Simulation summary

compound	symmetry	method	result	experiment
K₂Sn₂S₅	C2/c	r²SCAN	volume 26.9 Å³ per atom	-
AuCl₃	P2₁/c	r²SCAN+rVV10	volume 25.6 Å³ per atom	volume = 26.81 Å³/atom (diffraction)
VCo₃	P6₃/mmc	GGA-PBE	lattice constant a 4.976 Å; lattice constant c 12.127 Å	a = 5.032, c = 12.27 Å (diffraction)
CeRh₃	Pm3̄m	r²SCAN	net magnetic moment 0.00 μB per atom	-